Computed values

AlB3N4 in P-6m2; PBE+D3(BJ); cell volume per atom 10.3 Å³ per atom
RuO4 in C2/c, at 4 GPa; PET-OMat-S+D3(BJ) (machine-learned potential); cell volume per atom 13.2 Å³ per atom
CdZn4Se5 in R3m, -1.5% biaxial strain in the (0001) plane, other dimensions held; WC; calculated min. direct gap 0.994 eV; vs experiment: Cd0.2Zn0.8Se (alloy, zincblende, F-43m): band gap = 2.37 eV (film, 300 K, spectroscopic ellipsometry)
ZnHgCdTe3 in P3m1; PBE; formation enthalpy -0.35 eV per atom
In5ScN6 in Cm; GFN1-xTB (tight binding); lowest optical phonon frequency at Γ (imaginary shown as negative) 60.05 cm^-1
NbTaNa2O6 in R3, +1.5% uniaxial strain along [0001]; LDA; calculated band-gap energy 2.71 eV
vacancy-ordered double perovskite Cs2TeCl6, +2% biaxial strain in the (001) plane; PBEsol; lowest optical phonon frequency at Γ (imaginary shown as negative) 31.81 cm^-1; average electronic part of the relative permittivity 3.313; isotropically averaged refractive index n(λ → ∞) 1.820; optical birefringence (extraordinary minus ordinary) 0.001
In4PAs2Sb in P3m1, P3m1 order with 30% unlike pairs; PBEsol; total energy with respect to the P3m1 configuration with 20% unlike-atom pairs 0.085 meV atom⁻¹
Pb3S2Se in P-3m1, -2% biaxial strain in the (0001) plane; WC; strain energy 5.466 meV atom⁻¹; average in-plane stress (σxx + σyy)/2 (tensile > 0) -1.666 GPa
Zn5S4Se in R3m; PBE; conduction-band effective mass 0.15 m₀
HfTiO4 in I-4m2; GW (G0W0@PBE); calculated band-gap energy 4.05 eV; vs experiment: HfTiO4 (orthorhombic, Pbcn): optical gap = 3.42 eV (film, annealed, indirect allowed transition, XPS Hf:Ti 0.38:0.62, optical absorption)
AlGaAsSb in R3m; LDA; calculated band-gap energy 0.42 eV